Simulation summary

formula & space group & system & theory & remark & result & experiment \\
\hline
BaSrZr2O6 & P4/mmm & - & SevenNet-0+D3(BJ) (machine-learned potential) & - & average volume per atom 15 A^3/atom & - \\
trigonal In₂NP & P3m1 & - & RPBE & - & N(E) within ~0.2 eV of E_F 0.116 states/eV per atom & - \\
Sc2GaN3 & P-3m1 & - & GW (G₀W₀@PBE) & - & calculated direct band gap 3.055 eV & - \\
monoclinic ordered Hf₁.₅Zr₁.₅N₂O₃ & Cm & - & r2SCAN & doubtful & m_h* (harmonic average over directions) 1.503 mₑ & - \\
half-Heusler HfPtSn & - & lattice fixed to that of TiPtSn & LDA & - & m_h* (harmonic average over directions) 0.412 mₑ & - \\
orthorhombic BTO & Amm2 & - & PBE & - & calculated band gap 2.3 eV & BaTiO3 (tetragonal, P4mm): band gap = 3.2 eV \\
wurtzite zinc selenide & P6₃mc & - & CHGNet 0.3.0 (machine-learned potential) & - & compression modulus 46 GPa & ZnSe (F-43m): bulk modulus = 62.4 GPa \\
rhombohedral ordered LiTa₀.₅Nb₀.₅O₃ & R3̄ & - & PBEsol & - & a-axis length 5.166 Å; c-axis length 13.73 Å; theoretical density 6.025 g/cm³; average distance from each atom to its closest neighbor 1.982 Å; shortest Li–neighbor distance in the first coordination shell 1.992 Å; maximum first-shell bond length around lithium 1.992 Å & - \\
cubic Laves phase Zn₂Zr & - & [001] axis strained by -3%, remaining dimensions unchanged & PBEsol & - & N(E) within ~0.2 eV of E_F 1.189 states/eV per atom; strain energy 11.57 meV/atom & - \\
trigonal Ba₃O₉SrTa₂ & P3̄m1 & +2% equibiaxial strain in (112̄0) & PBEsol & - & ε_⊥ (normal to the (112̄0) plane) -1.306 % & - \\
triclinic Al₂Ca₂FeO₆ & P1 & - & r2SCAN & - & net spin moment 0.3 μB/atom & - \\
triclinic Co₂Cu₃Ir₂Ni & P1 & - & PBE & - & net spin moment 0.6 μB/atom & - \\
monoclinic CdO₆PbSe₂ & Pm & - & PBE0@PBE & - & calculated direct band gap 4.966 eV & - \\
rhombohedral Al₃As₄Ga₄P₃ & R3m & - & PBE & - & electron effective mass m* 0.10 mₑ & - \\
wurtzite beryllium selenide & P6₃mc & +1.5% equibiaxial strain in (0001) & PBEsol & - & average volume per atom 17 A^3/atom & - \\
Ruddlesden-Popper CoLa₂O₄ & I4/mmm & - & PBE & doubtful & net spin moment 0.3 μB/atom & - \\
rhombohedral Cr₃FeS₈ & R3̄ & - & MACE-MPA-0 (machine-learned potential) & - & G_VRH 71.61 GPa; aggregate Young's modulus Y (VRH) 169.8 GPa; c11 176.9 GPa; c12 29.35 GPa; c13 54.04 GPa; c33 183.4 GPa & - \\
WMoS2Te2 & P3m1 & +1.5% biaxial strain in the (0001) plane & GLLB-SC & - & calculated direct band gap 1.347 eV & - \\
rhombohedral ordered Ge₁.₅Si₁.₅N₄ & R3̄m & - & PBE & - & a-axis length 5.688 Å; c-axis length 13.93 Å; theoretical density 5.287 g/cm³; average distance from each atom to its closest neighbor 1.848 Å & - \\
As4SeS & Pc & - & LDA & - & N(E) within ~0.4 eV of E_F 0.379 states/eV per atom & - \\
cubic GaLiMg₂ & Fm3̄m & - & PBE & - & c44 35.89 GPa; Poisson's ratio (Hill) 0.283; longitudinal sound speed in the polycrystalline material 4.913 km/s; isotropic aggregate V_S 2.705 km/s; Debye characteristic temperature from elastic data 338.1 K & - \\
rhombohedral ordered Cd₀.₆Zn₀.₄S₀.₈Se₀.₂ & R3m & - & revPBE+D3(BJ) & - & lowest zone-center optical phonon frequency (negative if imaginary) 23.29 cm-1 & - \\
2H-Si₀.₅Ge₀.₅ & - & - & PET-OMat-S (machine-learned potential) & without LO-TO splitting & highest phonon wavenumber at q = 0 (without LO–TO splitting) 397 cm-1 & Si0.5Ge0.5 (diamond-type random alloy, Fd-3m): highest zone-centre phonon = 490 cm⁻¹ (film, 300 K, Raman scattering) \\
WMoTe4 & Pm & +1% biaxial strain in the (001) plane & PBE+D3(BJ) & - & a-axis length 6.358 Å; lattice constant b 3.510 Å; c-axis length 13.17 Å; theoretical density 8.930 g/cm³; average distance from each atom to its closest neighbor 2.732 Å; shortest Te–neighbor distance in the first coordination shell 2.686 Å & - \\